Zn2Cd2SSe3 [P-421m] | HSE06 hybrid DFT | calculated lowest direct band-gap energy E_dir: 1.974 eV | median photon energy of the optical transitions: 6.561 eV
open-framework Si (Si24) [Cmcm], strained +3.38% in shear between [010] and [100] | B3PW91 | calculated lowest direct band-gap energy E_dir: 1.567 eV; vs expt.: unstrained Si (Cmcm): smallest direct gap = 1.51 eV (single crystal, optical absorption)
B₂BiO₇SbSr [R3] | RS-DDH | calculated lowest direct band-gap energy E_dir: 4.623 eV
Al₈AsN₂P₄Sb [Amm2], -0.75% uniaxial deformation along [001] | M11-L | calculated lowest direct band-gap energy E_dir: 0.420 eV